H2NiO2 (P3m1, #156) / r2SCAN+rVV10 (remark: not the ground state) / volumetric mass density: 3.888 g cm⁻³ / mean nearest-neighbour distance: 1.165 angstrom / unit-cell parameter a: 3.309 angstrom / c lattice constant: 4.176 angstrom / closest interatomic contact involving nickel: 1.914 angstrom; vs measured: H2NiO2 (β, P-3m1): density = 3.97 g/cm³
platinum disulfide (P-3m1, #164) / PBE+D3(BJ) / volumetric mass density: 8.330 g cm⁻³ / mean nearest-neighbour distance: 2.396 angstrom / unit-cell parameter a: 3.584 angstrom / c lattice constant: 4.644 angstrom / average nearest-neighbor distance at the 6-coordinate Pt site: 2.396 angstrom; vs measured: density = 7.66 g/cm³ (hexagonal, powder), a = 3.537 Å (CdI2 type)
chalcopyrite copper gallium diselenide (I-42d, #122), +3% equibiaxial strain in (001) / MACE-MPA-0 (machine-learned potential) / strain energy: 8.165 meV per atom / mean in-plane stress σ_∥ (positive = tensile): 1.855 GPa
wurtzite-derived zinc silicon nitride, +0.8% equibiaxial strain in (010) / r2SCAN meta-GGA / unit-cell parameter a: 5.279 angstrom / b: 6.223 angstrom / c lattice constant: 5.065 angstrom / volumetric mass density: 4.849 g cm⁻³ / mean nearest-neighbour distance: 1.816 angstrom / min. Si–1NN distance: 1.738 angstrom; vs measured: ZnSiN2 (Pna21): a = 5.246, b = 6.28, c = 5.022 Å (powder XRD, on the paper's own axes)
barium iron tantalate (P4/mmm, #123) / DFT (PBE) (remark: doubtful: it includes the strain energy of another functional's geometry) / formation energy from the elements: -2.50 eV per atom
Li4CuAsF3 (P6/mmm, #191), pressure: 3 GPa / DFT (PBEsol) / unit-cell parameter a: 5.023 angstrom / c lattice constant: 4.867 angstrom / volumetric mass density: 3.486 g cm⁻³ / mean nearest-neighbour distance: 1.965 angstrom / min. As–1NN distance: 2.434 angstrom / longest As–X distance (X = first-shell neighbor): 2.434 angstrom
sphalerite (zinc sulphide) / DFT (PBEsol) / volume per atom: 19.2 Å3/atom; vs measured: volume = 19.84 Å³/atom (diffraction)
MnCoB (Pnma, #62) / DFT (PBEsol) (remark: not the ground state) / volume per atom: 8.6 Å3/atom
ordered Mg0.5Zn0.5O (Cm, #8), [100] axis strained uniaxially by -1% / DFT (PBEsol) / strain energy: 0.466 meV per atom / axial stress under uniaxial loading (tensile positive): -1.124 GPa
CdSn3O4, sheet, +2% uniaxial strain in its plane, at right angles to a shortest lattice vector, other dimensions held / DFT (PBEsol) / mean nearest-neighbour distance: 2.213 angstrom / thickness d from the bottommost to the topmost atom: 2.228 angstrom / min. Cd–1NN distance: 2.193 angstrom / longest Cd–X distance (X = first-shell neighbor): 2.193 angstrom
cubic boron nitride / rev-vdW-DF2 / total energy per atom referenced to the wurtzite (B4) structure: -19.01 meV per atom
ordered PtGe0.5Si0.5 (Pmc21, #26) / MACE-MPA-0 (machine-learned potential) / volume per atom: 16.0 Å3/atom